Simulation summary

r²SCAN+rVV10 run on trigonal manganese dibromide (MnBr2) (P-3m1) finished: formation energy = -1.2 eV/atom [lab value: formation enthalpy = -92 kcal/mol (298 K, from Mn(s) and liquid Br2, evaluated from literature data)]
r2SCAN run on rhombohedral CoFeYH6 (R3m) finished: calculated density = 4.88 g/cm³, decomposition energy ΔEd (compound minus competing phases) = 123 meV/atom, E_coh per atom = 3.31 eV/atom
r²SCAN+U run on monoclinic Co4O9P2Cl (Cc) finished: V/N = 12 A^3/atom
r2SCAN run on rhombohedral Cr3Fe2CuS8 (R-3m) finished: calculated min. direct gap = 0.28 eV
r²SCAN+rVV10 run on orthorhombic vanadium dichloride (VCl2) (Pnnm) finished: V/N = 20 A^3/atom
LDA run on rhombohedral cesium hexafluorohafnate (Cs2HfF6) (R-3) finished: V/N = 19 A^3/atom [lab value: Cs2HfF6 (P-3m1): volume = 19.65 Å³/atom (diffraction)]
PBE run on CsHg4Bi3 (P4/mmm) finished: magnetization M = 0.0 μB per atom
HSE06 run on monoclinic silyl bromide (SiH3Br) (P21/c) finished: calculated min. direct gap = 6.03 eV